DFT results

Experimentally, unstrained SiO2 (P42/mnm) has an optical gap of 8.75 eV (single crystal, 290 K, optical absorption threshold). HSE06@PBE predicts that SiO2 [P6222] (+2% biaxial strain in the (0001) plane, other dimensions held) has a calculated direct band gap of 7.428 eV.
HSE06@PBE gives GeSi3O8 [C2] (ε_biax = +1.2% in the (001) plane) a calculated direct band gap of 6.792 eV.